Simulation summary

* HfTiZr2S8 in No. 12: PBE average volume per atom 22.8 Å^3/atom
* CaZnO2 in No. 115, biaxially strained by +1.5% in the (001) plane, cell otherwise fixed: GLLB-SC theoretical band gap 2.81 eV
* titanium orthosilicate in No. 65: GW (G0W0@LDA) theoretical lowest direct band-gap energy E_dir 2.878 eV
* anatase HfO2 in I41/amd: PBEsol (remark: doubtful) reciprocal of the direction-averaged inverse hole effective mass 1.061 m_e
* WNbS2Se2, sheet: PET-MAD-S 1.6 (machine-learned potential) formation energy from the elements -0.93 eV/atom
* CuAu-ordered CuInTe2 in P-4m2, at 2 GPa: LDA Voigt–Reuss–Hill shear modulus 21.03 GPa, aggregate Young's modulus Y (VRH) 56.83 GPa, c11 96.81 GPa, c12 38.18 GPa, c13 54.63 GPa, c33 83.46 GPa; vs experiment: CuInTe2 (chalcopyrite, I-42d) at ambient pressure: Young's modulus = 64 GPa (ultrasound)
* CuTe2Br, sheet, on the lattice of CuTe2Cl: PBE+D3(BJ) ionization energy 4.95 eV
* AuScSe2 in No. 156: PET-OMAD-S (machine-learned potential) (remark: without LO-TO splitting) highest Γ-point phonon frequency 285 1/cm
* CaCdHg6S8 in No. 111, P = 2 GPa: PBE (remark: doubtful: the gap is so narrow that the bands may be inverted) electron effective mass 0.05 m_e
* Rb4GaVF12 in P-3m1, +3% uniaxial strain along [0001]: PBEsol ε_s 7.3
* InBN2 in No. 156: PBEsol formation energy from the elements 0.05 eV/atom
* Na6S5O in No. 143, +1% uniaxial deformation along [1-100]: MACE-MPA-0 (machine-learned potential) average volume per atom 22.7 Å^3/atom
* KBiTi2O6 in No. 121: PBEsol (remark: doubtful) reciprocal of the direction-averaged inverse hole effective mass 1.426 m_e
* sodium bismuth disulfide in No. 166, P = 1.5 GPa: PBEsol length of lattice vector a 3.981 Å, lattice parameter c 19.85 Å, ρ_calc 5.414 g/cm3, ⟨d_NN⟩ 2.818 Å, min. S–1NN distance 2.804 Å, maximum first-shell bond length around sulfur 2.860 Å
* MgZnO2 in R-3m, +2.4% uniaxial strain along [0001]: PBE (remark: without LO-TO splitting) highest Γ-point phonon frequency 511 1/cm
* SnGeSi4N8 in No. 6: PBE theoretical lowest direct band-gap energy E_dir 2.675 eV
* PbFe2SnO6 in No. 146: PBEsol electron effective mass 1.03 m_e
* Fe2Pt3 in No. 166, alternating spin-up and spin-down (11-20) planes: LDA (remark: doubtful) average volume per atom 13.2 Å^3/atom
* InGaAl5As7 in No. 8, +2% uniaxial deformation along [010]: vdW-DF-C09 electron effective mass 0.08 m_e
* wurtzite MgO in P63mc, -0.8% uniaxial strain along [11-20]: HSE06@PBE theoretical band gap 5.11 eV; vs experiment: unstrained MgO (rock-salt, Fm-3m): band gap = 7.8 eV (approximate)
* TiRuNi2Si8 in No. 65: PBEsol length of lattice vector a 7.021 Å, lattice constant b 13.10 Å, lattice parameter c 3.670 Å, ρ_calc 4.833 g/cm3, ⟨d_NN⟩ 2.358 Å, min. Ti–1NN distance 2.561 Å
* Al2AsP in No. 156, P3m1-type order, 33% pairs of dissimilar atoms: LDA ρ_calc 3.118 g/cm3, ⟨d_NN⟩ 2.383 Å, length of lattice vector a 3.920 Å, lattice parameter c 19.20 Å
* LiMnAs in No. 129: PET-OMat-S (machine-learned potential) Voigt–Reuss–Hill shear modulus 35.61 GPa, aggregate Young's modulus Y (VRH) 90.09 GPa, VRH Poisson's ratio 0.265, polycrystalline longitudinal elastic wave velocity v_l 4.681 km s⁻¹, polycrystalline transverse sound velocity 2.647 km s⁻¹, Θ_D (elastic) 356.2 K
* YScInN3 in No. 156: PBE Voigt–Reuss–Hill shear modulus 95.92 GPa, aggregate Young's modulus Y (VRH) 242.2 GPa, c11 328.2 GPa, c12 102.7 GPa, c13 85.07 GPa
* CdHgSe2 in No. 115: PBEsol length of lattice vector a 4.325 Å, lattice parameter c 6.101 Å, ρ_calc 6.852 g/cm3, ⟨d_NN⟩ 2.639 Å
* cubic SrF2 in Fm-3m, -1.2% biaxial strain in the (110) plane: PBEsol theoretical band gap 6.88 eV
* Fe2NiP2O8 in P21/c: PBE+U length of lattice vector a 6.097 Å, lattice constant b 4.773 Å, lattice parameter c 10.53 Å, β angle of the conventional unit cell 90.40 °; vs experiment: a = 5.99, b = 4.732, c = 10.363 Å (powder, 295 K, Guinier X-ray diffraction, on the paper's own axes)
* Ta2Nb3N5 in P-6m2, -0.75% biaxial strain in the (0001) plane: r2SCAN average volume per atom 10.7 Å^3/atom
* BST 50/50 in No. 123: PBEsol theoretical band gap 1.77 eV; vs experiment: Ba0.5Sr0.5TiO3 (alloy, Pm-3m): optical gap = 3.2 eV (film, spin-coated at 8000 rpm on Si, annealed at 850 C, Tauc plot from reflectance)
* Sb2CO5 in No. 44: PBE+D3(BJ) electron effective mass 0.57 m_e
* Hf3N2O3 in No. 63: r2SCAN average volume per atom 13.8 Å^3/atom
* Sc2YN3 in No. 139: PET-OMat-S (machine-learned potential) wavenumber of the lowest-lying optical phonon at the Brillouin zone centre (negative if imaginary) 111.6 1/cm